Computed values

SiC (#194) by GGA-PBE -> volume 8.5 Å³/atom [expt.: SiC (R3m): volume = 10.36 Å³/atom (diffraction)]
NbN (I41md) by GGA-PBE -> volume 10.9 Å³/atom [expt.: NbN (Fm-3m): volume = 10.50 Å³/atom (diffraction)]
GaAlNSb (#156) by GGA-PBE -> volume 18.1 Å³/atom
hcp Sn (#194), at 1.5 GPa by SevenNet-0 (machine-learned potential) -> volume 27.1 Å³/atom [expt.: Sn (I41/amd) at ambient pressure: volume = 27.05 Å³/atom (diffraction)]